Computed values

| compound | space group | system | theory | remark | result | lab value |
|---|---|---|---|---|---|---|
| V1 W1 | R$\bar{3}$m | - | RPA@r2SCAN | - | ΔE$_{f}$ 0.34 eV atom⁻¹ | - |
| Fe1 N1 Ti2 | R$\bar{3}$m | - | r2SCAN | - | net magnetization 0.32 μB per atom | - |
| In1 Lu1 Zr4 | Cmmm | - | r2SCAN | - | ΔE$_{f}$ -0.17 eV atom⁻¹ | - |
| Cr1 P1 V1 | P$\bar{6}$2m | on the lattice of TiCrP | r2SCAN | - | computed bandgap 0.00 eV | - |
| Ba1 Er2 Ni1 O5 | Immm | - | PBEsol | - | DOS within ~0.2 eV of E$_{F}$ 0.944 states/eV per atom; spin polarization near E$_{F}$ -91.65 %; highest spin magnetic moment among all atomic sites 2.756 μB | ordered moment = 7.9 μB (for Er, 4 K, neutron powder diffraction) |
| ordered Co$_{2}$Si$_{0.5}$Ge$_{0.5}$ | Pmn2$_{1}$ | on the lattice of Ru4SiGe | r2SCAN | - | computed bandgap 0.00 eV | - |
| Sc4Hf2TlIn | P4/mmm | - | PBEsol | - | DOS within ~0.4 eV of E$_{F}$ 0.998 states/eV per atom | - |
| Cd1 O4 Pb1 Zn1 | P2/m | - | MACE-MPA-0 (machine-learned potential) | - | volume per atom 13.4 A^3/atom | - |
| Nb1 O7 Y3 | Pnma | - | HSE06 | - | computed bandgap 4.53 eV | - |
| CaPbTeO6 | P312 | on the lattice of SrPbTeO6 | r2SCAN | - | average electron effective mass 0.42 m₀ | - |
| CaSbO3 | R-3 | - | PBEsol | without LO-TO splitting | highest phonon wavenumber at q = 0 (without LO–TO splitting) 610 cm-1 | - |
| As1 Au1 C2 Ti4 | P$\bar{6}$m2 | +4.5% uniaxial strain along [11-20] | SOGGA11 | - | volume per atom 14.2 A^3/atom | - |
| K1 O1 P2 Rb1 Sc2 | I4mm | - | HSE06 | - | computed minimum vertical band gap 0.866 eV | - |
| A15 Ta$_{3}$Sn | - | +3% uniaxial strain along [111] | HSE03 | - | DOS within ~0.2 eV of E$_{F}$ 0.863 states/eV per atom | - |
| CF5NS2 | P-1 | - | GLLB-SC | doubtful | average electron effective mass 7.91 m₀ | - |
| ZrS (zirconium monosulfide) | P6$_{3}$/mmc | - | PBEsol | - | DOS within ~0.2 eV of E$_{F}$ 0.386 states/eV per atom; mean carrier speed at the Fermi energy 4.029 10⁵ m/s; isotropic shear modulus μ (Hill approximation) 91.19 GPa; Young's modulus (Voigt–Reuss–Hill average) 228.4 GPa; total energy with respect to the P4/nmm structure -127.1 meV/atom; Poisson's ratio (Hill) 0.252 | - |